First-principles data

Measurements on unstrained Si3N4 (P63/m) find a volume of 10.39 Å³/atom (200 K, diffraction). When willemite-II Si3N4 (space group I-43d) (+1% biaxial strain in the (001) plane) is calculated with DFT-PBEsol, the mean atomic volume is 9.7 Å³/atom.
When HfNi6Ge3Si3 (space group P-6m2, #187) ((0001) plane strained biaxially by -2.25%) is calculated with DFT-PBEsol, the mean atomic volume is 12.2 Å³/atom.
We ran DFT-PBEsol on InGaAl2P4 (space group Pm, #6) (-0.75% uniaxial strain parallel to [010]) and found that its mean atomic volume is 21.4 Å³/atom.
When Mg3Zn2O5 (space group R-3m, #166) (under 2 GPa pressure) is calculated with PET-OMAD-S+D3(BJ) (machine-learned potential), the mean atomic volume is 9.2 Å³/atom.
When CaSe2 (space group I4/mmm) (+2% uniaxial strain along [001]) is calculated with r2SCAN+rVV10, the mean atomic volume is 26.9 Å³/atom.
We ran PET-OMat-S (machine-learned potential) on LiBSe2 (space group Cm, #8) (under 5 GPa pressure) and found that its mean atomic volume is 17.2 Å³/atom.
We ran RPBE on MgZn3S2Se2 (space group Pm) and found that its mean atomic volume is 24.1 Å³/atom.
We ran DFT-PBE on Co2ZrSi2 (space group I4/mmm, #139) and found that its mean atomic volume is 13.5 Å³/atom.
We ran SevenNet-0 (machine-learned potential) on Mo2Al2Cu (space group I4mm, #107) (remark: doubtful: it relaxed to a cell whose proportions differ from the given one's by over 8%) and found that its mean atomic volume is 14.8 Å³/atom.
When PbCaZrSnO6 (space group F-43m, #216) is calculated with vdW-DF-C09, the mean atomic volume is 13.8 Å³/atom.
When In3PAs2 (space group P63mc, #186) is calculated with DFT-PBEsol, the mean atomic volume is 27.2 Å³/atom.
In experiments on InSb (F-43m), the volume is 33.98 Å³/atom (diffraction). We ran PET-OMat-S (machine-learned potential) on zinc-blende InSb (space group F-43m) and found that its mean atomic volume is 36.5 Å³/atom.
When CdZn2O3 (space group P63mc) (+2.4% uniaxial strain along [0001]) is calculated with PET-OMAD-S (machine-learned potential), the mean atomic volume is 13.2 Å³/atom.
We ran DFT-r2SCAN on TiSi2C3 (space group I-4m2) and found that its mean atomic volume is 11.3 Å³/atom.
When SrMgH4 (space group Cmc21, #36) (under 2 GPa pressure) is calculated with DFT-PBE, the mean atomic volume is 11.9 Å³/atom.
When Mo2SeTe3 (space group P3m1, #156) (-1% uniaxial strain parallel to [0001]) is calculated with DFT (LDA), the mean atomic volume is 22.4 Å³/atom.
When In5NP3As (space group P1) (P1 order) is calculated with PET-OMat-S (machine-learned potential), the mean atomic volume is 24.6 Å³/atom.
When WGeSi (space group Pm, #6) ((001) plane strained biaxially by +1%) is calculated with PET-OMAD-S (machine-learned potential), the mean atomic volume is 14.4 Å³/atom.
When Al4PAsSb2 (space group P3m1, #156) is calculated with PET-MAD-S 1.6 (machine-learned potential), the mean atomic volume is 25.5 Å³/atom.
As measured, unstrained InP (F-43m) has a volume of 25.41 Å³/atom (diffraction). We ran PET-OMAD-S+D3(BJ) (machine-learned potential) on InP ((001) plane strained biaxially by +0.5%) and found that its mean atomic volume is 24.8 Å³/atom.
When InBGaAl2N5 (space group R3m, #160) is calculated with PET-OMAD-S (machine-learned potential), the mean atomic volume is 10.7 Å³/atom.
As measured, CaAl2 (Fd-3m) has a volume of 21.49 Å³/atom (diffraction). When C15 CaAl2 is calculated with PET-OMat-S (machine-learned potential), the mean atomic volume is 21.5 Å³/atom.
In the lab, FeTe2 (Pnnm) shows a volume of 21.44 Å³/atom (diffraction). When pyrite-type FeTe2 is calculated with rev-vdW-DF2, the mean atomic volume is 20.4 Å³/atom.
When Al3As2PO12 (space group C2) (-1.6% uniaxial strain along [001]) is calculated with CHGNet 0.3.0 (machine-learned potential), the mean atomic volume is 14.6 Å³/atom.